Benchmark for LiRhSn4 (I4/mcm)

Volume: calculated: r2SCAN 20.94 Å³/atom; PBE 21.52 Å³/atom; r²SCAN+rVV10 20.64 Å³/atom | experiment: 20.55 Å³/atom (diffraction)